Computed values

At the AK13 level, Zn3In3Si2TaO14 [No. 150] shows an average electron effective mass of 0.44 m0.
According to r2SCAN+D3(BJ), C10H10Cl6IN2P [No. 12] has an average electron effective mass of 1.18 m0.
At the LDA level, C4H8N10O8 [No. 2] (4.5 GPa) shows an average electron effective mass of 3.05 m0.
At the r2SCAN+D3(BJ) level, C14H12N2O4 [P-1] (-1.6% biaxial strain in the (001) plane) (remark: doubtful: the cell may not be fully relaxed) shows an average electron effective mass of 3.23 m0.
At the HSE06 level, Sr2ScAuO6 [No. 225] (3 GPa) (remark: doubtful) shows an average electron effective mass of 0.52 m0.
At the TASK level, KAgC2N2 [No. 166] shows an average electron effective mass of 1.11 m0.
According to BLYP+D3, C10H12O8 [No. 2] (remark: doubtful) has an average electron effective mass of 5.93 m0.
At the LDA level, indium sulfide [No. 167] (uniaxial strain ε = +0.75% along [0001]) (remark: doubtful: the gap is so narrow that the bands may be inverted) shows an average electron effective mass of 0.06 m0.
At the r2SCAN level, boron arsenide [No. 136] shows an average electron effective mass of 0.37 m0.
According to TASK, YGaB2O6 [R-3] has an average electron effective mass of 1.24 m0.
At the PBEsol level, vanadium pentoxide [No. 55] (+3% [010]/[001] shear strain) (remark: doubtful: it relaxed to a cell whose proportions differ from the given one's by over 8%) shows an average electron effective mass of 0.90 m0.
According to PBEsol, 2H-YCuO2 [No. 194] has an average electron effective mass of 0.74 m0.
According to rVV10, C6HF5O [No. 9] (under uniaxial strain of -3% in the [100] direction, other dimensions fixed) has an average electron effective mass of 0.64 m0.
According to rVV10, C4H10N2O2 [Pnma] (+0.8% biaxial strain in the (100) plane) has an average electron effective mass of 2.20 m0.
According to BLYP+D3(BJ), Ba2AgSbO6 [No. 87] has an average electron effective mass of 2.48 m0.
According to r2SCAN+rVV10, C18H16Cl2N4O2S2 [P-1] (remark: doubtful) has an average electron effective mass of 2.36 m0.
According to mBJ, SrMgSn2O6 [No. 146] (fixed MgCdSn2O6 cell) has an average electron effective mass of 0.43 m0.
According to TASK, SrAg2SiS3Se [No. 1] has an average electron effective mass of 0.34 m0.
At the r2SCAN level, GeBi2Sb2Te7 [No. 164] shows an average electron effective mass of 0.18 m0.
At the revTPSS level, Cd2InSbO6 [R3] shows an average electron effective mass of 0.15 m0.
According to TM, PtZrTiSe6 [Cm] has an average electron effective mass of 0.69 m0.
According to PBEsol, Cu2ZnCdGa2S6 [No. 1] has an average electron effective mass of 0.11 m0.
According to PBEsol, AuBGeS4 [I-4] (on the lattice of AgBGeS4) (remark: doubtful) has an average electron effective mass of 0.24 m0.
At the PBEsol level, AuRhGeS4 [No. 74] shows an average electron effective mass of 0.33 m0.
At the r2SCAN level, BaAl2ZrO6 [R32] (remark: doubtful: two programs disagree under PBEsol) shows an average electron effective mass of 1.87 m0.
According to PBEsol, Mg3HgTi4N8 [No. 1] has an average electron effective mass of 0.99 m0.
According to PBEsol, HfTiMo2O10 [No. 2] has an average electron effective mass of 1.03 m0.
At the GLLB-SC level, RbLiCuAs [No. 11] (under biaxial strain of +2% in the (001) plane) shows an average electron effective mass of 0.43 m0.
At the PBEsol level, Na2AgTlF6 [No. 146] ((11-20) biaxial strain, ε_∥ = -3%, ε_⊥ = 0) shows an average electron effective mass of 0.56 m0.
According to PBEsol, Mg2CdSn2S5 [R3m] (remark: doubtful) has an average electron effective mass of 0.76 m0.
At the PBEsol level, strontium titanate [No. 99] (fixed BaTiO3 cell) shows an average electron effective mass of 0.63 m0. In experiments on SrTiO3 (Pm-3m), the electron mass is 1.8 mₑ (roughly, a density-of-states mass, at light doping, below 9 K, from the electronic specific heat, on Nb-doped single crystals).
According to BLYP, YTaIr2Sb2 [No. 31] has an average electron effective mass of 0.70 m0.